{"compound": "Co2GaAs", "space_group": "P2_1", "method": "DFT (PBE)", "incompressibility [GPa]": 142}
{"compound": "Cs3Cd2PbF9", "space_group": "P-3m1", "method": "PET-MAD-S 1.6+D3(BJ) (machine-learned potential)", "incompressibility [GPa]": 57}
{"compound": "rock-salt PbSe", "space_group": "Fm-3m", "method": "optB88-vdW", "incompressibility [GPa]": 45, "measured": "bulk modulus 54.1 GPa (298 K)"}
{"compound": "B4 magnesium selenide", "method": "PET-MAD-S 1.6 (machine-learned potential)", "incompressibility [GPa]": 47, "measured": "MgSe (Fm-3m): bulk modulus 62.8 GPa (powder, energy-dispersive X-ray diffraction under pressure)"}
{"compound": "YLuTa2O8", "space_group": "P2", "method": "DFT (PBE)", "incompressibility [GPa]": 74}
{"compound": "Pb6SeSTe4", "space_group": "Cmmm", "method": "GFN1-xTB (tight binding)", "incompressibility [GPa]": 97}
{"compound": "K4I2BrCl", "space_group": "I4/mmm", "method": "DFT (PBEsol)", "incompressibility [GPa]": 17}
{"compound": "SnI2 (tin(II) iodide)", "space_group": "R-3m", "method": "rVV10", "incompressibility [GPa]": 17}
{"compound": "BiGaO3", "space_group": "R32", "method": "DFT (PBE)", "incompressibility [GPa]": 141}
{"compound": "Hf3Zr3N4", "space_group": "Cm", "method": "PET-OMat-S (machine-learned potential)", "incompressibility [GPa]": 177}
{"compound": "InAlCTe", "space_group": "R3m", "method": "PET-MAD-S 1.6 (machine-learned potential)", "incompressibility [GPa]": 56}
{"compound": "RuNiSi4", "space_group": "C2/m", "method": "PET-OMat-S (machine-learned potential)", "incompressibility [GPa]": 158}
{"compound": "In4GaB3Al2Sb10", "space_group": "C2", "method": "PET-OMat-S (machine-learned potential)", "incompressibility [GPa]": 51}
{"compound": "Sc3Ta3Ga2N2", "space_group": "Amm2", "method": "PET-OMAD-S (machine-learned potential)", "incompressibility [GPa]": 144}
{"compound": "In4Ga6ScAlN12", "space_group": "Cm", "method": "GFN1-xTB (tight binding)", "incompressibility [GPa]": 91}
{"compound": "CdZn3S2Te2", "space_group": "Cmm2", "method": "Stillinger-Weber (force field)", "incompressibility [GPa]": 74}